Q: What does PBE+D3(BJ) give for Fe2STe in P21/m (remark: doubtful)?
A: The heat of formation is -0.30 eV per atom.

Q: What does PBE+D3(BJ) give for indium tribromide (InBr3) in C2/m?
A: The a is 6.771 Å, the b lattice parameter is 11.72 Å, the lattice constant c is 6.720 Å, the density is 4.675 g cm⁻³, the mean nearest-neighbour distance is 2.709 Å and the ∠(a, c) of the conventional cell is 109.1 degrees.
As measured, it has a = 6.646, b = 11.641, c = 6.633 Å (diffraction, on the paper's own axes) and a density of 4.75 g/cm³.

Q: What does LDA give for the (11-20) surface of Hg3S2Te in P3m1 (4.3 Å film)?
A: The electron affinity χ is 4.29 eV.

Q: What does SevenNet-l3i5 (machine-learned potential) give for Ge1 O5 W1 in Cm?
A: The atomic volume is 12.2 Å³/atom.

Task: estimate the LDA (VWN) result for a sheet of SnGeSeTe in P21/m (1 layer).
Answer: calculated minimum direct band gap 0.926 eV

Task: estimate the PBEsol result for a neutral silicon vacancy defect (Vac_{Si}) in ordered TiSi0.5Ge0.5 in P2/m (biaxial ε_∥ = +1.5%, (001) plane in the ordered lattice's basis, cell size 24 atoms).
Answer: average outward breathing displacement of the defect's nearest neighbours -0.014 Å and largest host-atom relaxation distance 0.055 Å

Q: What does r2SCAN+rVV10 give for an isolated sheet of 1T-vanadium(IV) telluride in P-3m1 (2 monolayers)?
A: The net magnetic moment μ is 0.45 Bohr magnetons per atom.

Task: estimate the PBE+D3(BJ) result for Fe2AsCl in P4mm.
Answer: atomic volume 17.6 Å³/atom

Task: estimate the PBEsol result for a (110) film of AuMg (about 9 Å thick).
Answer: electronic DOS in a window of about ±0.2 eV centered on the Fermi energy 0.332 states/eV per atom

Task: estimate the r2SCAN result for Ga1 In1 O3 in R-3.
Answer: atomic volume 11.1 Å³/atom
In the lab, Ga1 In1 O3 (P63/mmc) shows a volume of 11.42 Å³/atom (diffraction).

Q: What does MACE-MPA-0 (machine-learned potential) give for a neutral Hf-on-Ti antisite (site 2 of 2) in HfTi2WSi8 in Pm (24-atom cell, from the pure elements)?
A: The formation energy E_f is 0.30 eV.

Q: What does WC give for a carbon-on-nitrogen substitution (C_{N}) in Hf1 N2 W1 in P-6m2 (substituted fraction x = 1/18) (remark: doubtful: it includes the strain energy of another functional's geometry)?
A: The substitution energy E_sub is 1.05 eV.